In2GaP2As in P3m1, +2% biaxial strain in the (10-10) plane
functional: PET-OMAD-S (machine-learned potential)
atomic volume: 25.2 Å³ per atom

ordered ZnSe0.4Te0.6 in I-4m2
functional: LDA
atomic volume: 25.5 Å³ per atom

ordered Ba0.5Ca0.5ZrO3 in P4/mmm
functional: PBE
atomic volume: 14.6 Å³ per atom

CdSnO3 in C2/m
functional: SevenNet-l3i5 (machine-learned potential)
remark: without LO-TO splitting
highest optical phonon frequency at Γ: 618 1/cm

NbTi3O8 in P2/m, +1% biaxial strain in the (010) plane, other dimensions held
functional: WC
remark: doubtful
density of electronic states g(E) within roughly 0.4 eV on either side of the Fermi level: 0.321 states/eV per atom

Te2V2O9 in Fdd2, +3% (001) biaxial strain, out-of-plane dimension fixed
functional: r2SCAN
calculated direct band gap: 2.372 eV
experimental value: Te2V2O9 (Fdd2): optical gap = 2.0 eV (roughly, from the cutoff near 620 nm, at an unstated temperature, by optical transmission, on a single crystal)

β-SnS in Cmcm, uniaxial strain ε = +0.8% along [001]
functional: rev-vdW-DF2
remark: without LO-TO splitting
highest optical phonon frequency at Γ: 234 1/cm

LiZn2Tl in I4/mmm
functional: WC
density of electronic states g(E) within roughly 0.2 eV on either side of the Fermi level: 0.324 states/eV per atom
average Fermi velocity: 10.89 10⁵ m/s

ordered InP0.875As0.125 in R3, uniaxial strain ε = -2.4% along [0001]
functional: GFN1-xTB (tight binding)
atomic volume: 23.6 Å³ per atom

ordered Ta0.5Nb0.5VN2 in Pmm2
functional: PW91
remark: doubtful
density of electronic states g(E) within roughly 0.2 eV on either side of the Fermi level: 0.123 states/eV per atom

SrVPb2 in I4/mmm
functional: PET-OMat-S (machine-learned potential)
minimum optical phonon frequency ω_min at the Γ point (imaginary modes negative): -33.05 1/cm

Sn2CGe in R3m, -1% uniaxial strain along [1-100]
functional: PBEsol
lattice constant a: 3.873 Å
cell length c: 19.88 Å
mass density: 6.169 g/cc
average nearest-neighbour interatomic distance: 2.311 Å
shortest Sn–neighbor distance in the first coordination shell: 2.196 Å
longest Sn bond length in the first coordination shell: 2.330 Å

Ge2SbInTe5 in P3m1, P3m1 order with 20% unlike pairs
functional: rVV10
atomic volume: 31.1 Å³ per atom

GeSc2SeTe3 in Imm2, uniaxial strain ε = +1.5% along [001]
functional: PBE
calculated band gap: 0.16 eV

BaCaYSbO6 in F-43m
functional: PBE
atomic volume: 14.8 Å³ per atom

MgSiO3 in R32
functional: PBEsol
ε_s: 10.4
experimental value: MgSiO3 (phase not stated): static permittivity = 6 (ceramic, at 1 MHz)